Calculated properties

Calculations on Hf2ZrTa3Fe6 [Cmmm] with r2SCAN+rVV10 yield a mean atomic volume of 15 Å³ per atom. With HSE, we obtain for ZrPt2Ga [P63/mmc] a c33 of 328.9 GPa, a c44 of 52.63 GPa, a polycrystalline Poisson's ratio ν (Hill average) of 0.344, a longitudinal wave speed cL in a polycrystal of 4.617 km/s, a polycrystalline shear wave velocity of 2.253 km/s and an elastic Debye temperature θD of 292.2 K. Calculations on Ba2SnGe [Amm2] (under biaxial strain of +1.5% in the (001) plane) with HSEsol yield a calculated band gap of 0.0 eV. Calculations on CsScC2S6 [R-3] with GGA-PBEsol (remark: without LO-TO splitting) yield a top zone-centre optical mode of 896 cm⁻¹. With WC, we obtain for TaNi2P2 [P-3m1] a ΔEf of -0.7 eV per atom. Calculations on alpha-PbO2-type tin(IV) oxide [Pbcn] with r²SCAN yield a ρ_calc of 7.032 g/cm3, an average distance from each atom to its closest neighbor of 2.035 Å, a lattice constant a of 4.732 Å, a cell length b of 5.743 Å, a cell length c of 5.238 Å and a mean bond length between the Sn site and its 6 nearest neighbours of 2.069 Å. When it is measured, a = 4.714, b = 5.727, c = 5.214 Å (powder, X-ray diffraction, on the paper's own axes). When SnO2 (tetragonal, P42/mnm) is measured, the density is 7 g/cm³. With GGA-PBEsol, we obtain for Ba4Si3O10 [I4/mmm] an average electron effective mass of 0.44 m_0. Calculations on K4CdAs2 [R-3m] (P = 2 GPa) with HSE06@PBE yield a calculated band gap of 1.4 eV. With TASK, we obtain for ScInN2 [I41/amd] (at 5 GPa) a calculated band gap of 2.4 eV. With GGA-PBEsol, we obtain for Mg4ZnO5 [Immm] (under biaxial strain of -3% in the (010) plane) a ΔE vs. the undeformed cell of 19.54 meV atom⁻¹ and a mean in-plane normal stress in the tension-positive convention of -11.65 GPa. With GGA-PBEsol, we obtain for SiTe2 [I-42d] (-1.6% uniaxial strain along [001]) (remark: without LO-TO splitting) a top zone-centre optical mode of 376 cm⁻¹. With HSE06+D3(BJ), we obtain for beta-V2O5 [P21/m] (+2.4% biaxial strain in the (001) plane, other dimensions held) a frequency of the lowest Γ-point optical mode (negative values denote imaginary frequencies) of 87.40 cm⁻¹. Calculations on PtPb2 [Fm-3m] with GGA-PBEsol yield a K0 of 83 GPa. With HSE03, we obtain for CaMo2O5 [P21/m] (under biaxial strain of +3% in the (100) plane) (remark: doubtful: the cell isn't fully relaxed) a ΔE vs. the undeformed cell of 18.04 meV atom⁻¹ and a mean in-plane normal stress in the tension-positive convention of 6.995 GPa. With GGA-PBEsol, we obtain for ScCd2BiO6 [R3] a mean atomic volume of 13 Å³ per atom. With GGA-PBEsol, we obtain for MgK2ZnH2F4 [I4/mmm] a K0 of 42 GPa.